Benchmark for BaLaI4 (C2/c)

Volume: calculated: r2SCAN+rVV10 40.86 Å³/atom; r2SCAN 42.24 Å³/atom | experiment: 40.71 Å³/atom (diffraction)